PrNi₅ (P6/mmm) was studied in vdW-DF-cx (remark: 4f moments left out), where its spin moment of Ni equals 0.35 μB.
Within r2SCAN0, NiCr2O4 (Fd-3m) is found to have a spin moment of Ni of 1.72 μB and a spin moment of Cr of 2.46 μB. In experiments on NiCr2O4 (Fddd), the ordered moment is 1.83 μB (for Ni, 2 K, neutron powder diffraction) and the ordered moment is 1.49 μB (for Cr, 2 K, neutron powder diffraction).
Ba₃NiSb₂O₉ (P6₃mc) was studied in HSEsol, where its spin moment of Ni equals 1.68 μB.
nickel(II) orthosilicate spinel was studied in MS2, where its spin moment of Ni equals 1.64 μB. As measured, Ni2SiO4 (Pnma) has an ordered moment of 2.08 μB (for Ni, the larger of two sites' moments, at 2 K, by neutron diffraction, on a powder).